Calculated properties

At the Boltzmann equation in PBEsol level, hexagonal NaAlPH (space group P63mc) (temperature: 300) shows an average phonon thermal conductivity at 300 K from Boltzmann transport with the PBEsol functional of 4.24 W/m·K, a PBEsol Boltzmann-transport lattice thermal conductivity κl along the lowest-κ direction at 300 K of 2.40 W/m·K, a ratio of κph in the most conductive direction to that in the least conductive (300 K, Boltzmann equation, PBEsol) of 2.15, a mean frequency-normalised phonon broadening at 300 K from Boltzmann transport with the PBEsol functional of 1.96 % and a relative contribution of phonon coherences to the lattice thermal conductivity at 300 K (BTE, PBEsol) of 3.10 %.
According to Boltzmann equation in PBEsol, tetragonal ordered BeTe0.75Se0.25 (space group P-4m2) (temperature: 300, grain: 20) has an average phonon thermal conductivity at 300 K from Boltzmann transport with the PBEsol functional of 44.82 W/m·K, a PBEsol Boltzmann-transport lattice thermal conductivity κl along the lowest-κ direction at 300 K of 35.45 W/m·K, a ratio of κph in the most conductive direction to that in the least conductive (300 K, Boltzmann equation, PBEsol) of 1.40, a mean frequency-normalised phonon broadening at 300 K from Boltzmann transport with the PBEsol functional of 0.25 %, a relative contribution of phonon coherences to the lattice thermal conductivity at 300 K (BTE, PBEsol) of 0.19 % and an average lattice thermal conductivity for a grain size of 20 nm at 300 K (BTE, PBEsol) of 6.38 W/m·K.
At the Boltzmann equation in PBEsol level, chalcopyrite zinc silicon arsenide (temperature: 300) shows an average phonon thermal conductivity at 300 K from Boltzmann transport with the PBEsol functional of 19.24 W/m·K, a PBEsol Boltzmann-transport lattice thermal conductivity κl along the lowest-κ direction at 300 K of 17.37 W/m·K, a ratio of κph in the most conductive direction to that in the least conductive (300 K, Boltzmann equation, PBEsol) of 1.16, a mean frequency-normalised phonon broadening at 300 K from Boltzmann transport with the PBEsol functional of 0.52 % and a relative contribution of phonon coherences to the lattice thermal conductivity at 300 K (BTE, PBEsol) of 0.82 %. As measured, it has a thermal conductivity of 14 W/(m K) (300 K).
At the Boltzmann equation in PBEsol level, tetragonal Ag2MgSiTe4 (space group I-4) (temperature: 300) shows an average phonon thermal conductivity at 300 K from Boltzmann transport with the PBEsol functional of 1.03 W/m·K, a PBEsol Boltzmann-transport lattice thermal conductivity κl along the lowest-κ direction at 300 K of 0.98 W/m·K, a ratio of κph in the most conductive direction to that in the least conductive (300 K, Boltzmann equation, PBEsol) of 1.07, a mean frequency-normalised phonon broadening at 300 K from Boltzmann transport with the PBEsol functional of 3.48 % and a relative contribution of phonon coherences to the lattice thermal conductivity at 300 K (BTE, PBEsol) of 7.98 %.
At the Boltzmann equation in PBEsol level, monoclinic ordered CuTe0.5Se1.5 (space group Cc) (temperature: 300) shows an average phonon thermal conductivity at 300 K from Boltzmann transport with the PBEsol functional of 0.63 W/m·K, a PBEsol Boltzmann-transport lattice thermal conductivity κl along the lowest-κ direction at 300 K of 0.55 W/m·K, a ratio of κph in the most conductive direction to that in the least conductive (300 K, Boltzmann equation, PBEsol) of 1.41, a mean frequency-normalised phonon broadening at 300 K from Boltzmann transport with the PBEsol functional of 7.26 % and a relative contribution of phonon coherences to the lattice thermal conductivity at 300 K (BTE, PBEsol) of 29.21 %.
According to Boltzmann equation in PBEsol, Ag2AlBSe4 (space group I-4) (temperature: 300) has an average phonon thermal conductivity at 300 K from Boltzmann transport with the PBEsol functional of 0.75 W/m·K, a PBEsol Boltzmann-transport lattice thermal conductivity κl along the lowest-κ direction at 300 K of 0.59 W/m·K, a ratio of κph in the most conductive direction to that in the least conductive (300 K, Boltzmann equation, PBEsol) of 1.40, a mean frequency-normalised phonon broadening at 300 K from Boltzmann transport with the PBEsol functional of 4.30 % and a relative contribution of phonon coherences to the lattice thermal conductivity at 300 K (BTE, PBEsol) of 20.00 %.
According to Boltzmann equation in PBEsol, sulvanite Cu3NbTe4 (space group P-43m) (temperature: 300) has an average phonon thermal conductivity at 300 K from Boltzmann transport with the PBEsol functional of 5.53 W/m·K, a PBEsol Boltzmann-transport lattice thermal conductivity κl along the lowest-κ direction at 300 K of 5.53 W/m·K, a ratio of κph in the most conductive direction to that in the least conductive (300 K, Boltzmann equation, PBEsol) of 1.00, a mean frequency-normalised phonon broadening at 300 K from Boltzmann transport with the PBEsol functional of 0.91 % and a relative contribution of phonon coherences to the lattice thermal conductivity at 300 K (BTE, PBEsol) of 1.03 %.
At the Boltzmann equation in PBEsol level, spinel nickel germanate (temperature: 300, grain: 50) (remark: without scattering by spins) shows an average phonon thermal conductivity at 300 K from Boltzmann transport with the PBEsol functional of 31.29 W/m·K, a PBEsol Boltzmann-transport lattice thermal conductivity κl along the lowest-κ direction at 300 K of 31.29 W/m·K, a ratio of κph in the most conductive direction to that in the least conductive (300 K, Boltzmann equation, PBEsol) of 1.00 and an average lattice thermal conductivity for a grain size of 50 nm at 300 K (BTE, PBEsol) of 10.80 W/m·K.
At the Boltzmann equation in PBEsol level, cotunnite-type TiO2 (space group Pnma) (temperature: 300) shows an average phonon thermal conductivity at 300 K from Boltzmann transport with the PBEsol functional of 5.94 W/m·K, a PBEsol Boltzmann-transport lattice thermal conductivity κl along the lowest-κ direction at 300 K of 4.72 W/m·K, a ratio of κph in the most conductive direction to that in the least conductive (300 K, Boltzmann equation, PBEsol) of 1.43, a mean frequency-normalised phonon broadening at 300 K from Boltzmann transport with the PBEsol functional of 3.40 % and a relative contribution of phonon coherences to the lattice thermal conductivity at 300 K (BTE, PBEsol) of 15.00 %. Experiment gives TiO2 (rutile, P42/mnm) a thermal conductivity of 8.4 W/(m K) (300 K).
According to Boltzmann equation in PBEsol, orthorhombic BaY2S4 (space group Pnma) (temperature: 300) has an average phonon thermal conductivity at 300 K from Boltzmann transport with the PBEsol functional of 2.92 W/m·K, a PBEsol Boltzmann-transport lattice thermal conductivity κl along the lowest-κ direction at 300 K of 2.10 W/m·K, a ratio of κph in the most conductive direction to that in the least conductive (300 K, Boltzmann equation, PBEsol) of 2.14, a mean frequency-normalised phonon broadening at 300 K from Boltzmann transport with the PBEsol functional of 1.69 % and a relative contribution of phonon coherences to the lattice thermal conductivity at 300 K (BTE, PBEsol) of 7.10 %.
According to Boltzmann equation in PBEsol, chalcopyrite magnesium silicon arsenide (temperature: 300) has an average phonon thermal conductivity at 300 K from Boltzmann transport with the PBEsol functional of 11.48 W/m·K, a PBEsol Boltzmann-transport lattice thermal conductivity κl along the lowest-κ direction at 300 K of 10.90 W/m·K, a ratio of κph in the most conductive direction to that in the least conductive (300 K, Boltzmann equation, PBEsol) of 1.08, a mean frequency-normalised phonon broadening at 300 K from Boltzmann transport with the PBEsol functional of 0.71 % and a relative contribution of phonon coherences to the lattice thermal conductivity at 300 K (BTE, PBEsol) of 1.12 %.
At the Boltzmann equation in PBEsol level, ZnRh2O4 (space group Fd-3m) (temperature: 300) shows an average phonon thermal conductivity at 300 K from Boltzmann transport with the PBEsol functional of 45.16 W/m·K, a PBEsol Boltzmann-transport lattice thermal conductivity κl along the lowest-κ direction at 300 K of 45.16 W/m·K, a ratio of κph in the most conductive direction to that in the least conductive (300 K, Boltzmann equation, PBEsol) of 1.00, a mean frequency-normalised phonon broadening at 300 K from Boltzmann transport with the PBEsol functional of 0.35 % and a relative contribution of phonon coherences to the lattice thermal conductivity at 300 K (BTE, PBEsol) of 0.93 %.
At the Boltzmann equation in PBEsol level, monoclinic GaAl2N3 (space group Cm) (temperature: 300) shows an average phonon thermal conductivity at 300 K from Boltzmann transport with the PBEsol functional of 117.53 W/m·K, a PBEsol Boltzmann-transport lattice thermal conductivity κl along the lowest-κ direction at 300 K of 94.88 W/m·K, a ratio of κph in the most conductive direction to that in the least conductive (300 K, Boltzmann equation, PBEsol) of 1.52, a mean frequency-normalised phonon broadening at 300 K from Boltzmann transport with the PBEsol functional of 0.29 % and a relative contribution of phonon coherences to the lattice thermal conductivity at 300 K (BTE, PBEsol) of 0.11 %.
At the Boltzmann equation in PBEsol level, trigonal Ni4Nb2O9 (space group P-3c1) (temperature: 300, grain: 20) (remark: without scattering by spins) shows an average phonon thermal conductivity at 300 K from Boltzmann transport with the PBEsol functional of 5.61 W/m·K, a PBEsol Boltzmann-transport lattice thermal conductivity κl along the lowest-κ direction at 300 K of 4.80 W/m·K, a ratio of κph in the most conductive direction to that in the least conductive (300 K, Boltzmann equation, PBEsol) of 1.25 and an average lattice thermal conductivity for a grain size of 20 nm at 300 K (BTE, PBEsol) of 2.41 W/m·K.
At the Boltzmann equation in PBEsol level, tetragonal ordered AgGa0.5Al0.5S2 (space group I-4) (temperature: 300) shows an average phonon thermal conductivity at 300 K from Boltzmann transport with the PBEsol functional of 1.05 W/m·K, a PBEsol Boltzmann-transport lattice thermal conductivity κl along the lowest-κ direction at 300 K of 0.88 W/m·K, a ratio of κph in the most conductive direction to that in the least conductive (300 K, Boltzmann equation, PBEsol) of 1.28, a mean frequency-normalised phonon broadening at 300 K from Boltzmann transport with the PBEsol functional of 3.65 % and a relative contribution of phonon coherences to the lattice thermal conductivity at 300 K (BTE, PBEsol) of 10.77 %.
According to Boltzmann equation in PBEsol, tetragonal Cd3BeS4 (space group I-42m) (temperature: 300) has an average phonon thermal conductivity at 300 K from Boltzmann transport with the PBEsol functional of 6.87 W/m·K, a PBEsol Boltzmann-transport lattice thermal conductivity κl along the lowest-κ direction at 300 K of 6.26 W/m·K, a ratio of κph in the most conductive direction to that in the least conductive (300 K, Boltzmann equation, PBEsol) of 1.15, a mean frequency-normalised phonon broadening at 300 K from Boltzmann transport with the PBEsol functional of 1.37 % and a relative contribution of phonon coherences to the lattice thermal conductivity at 300 K (BTE, PBEsol) of 1.68 %.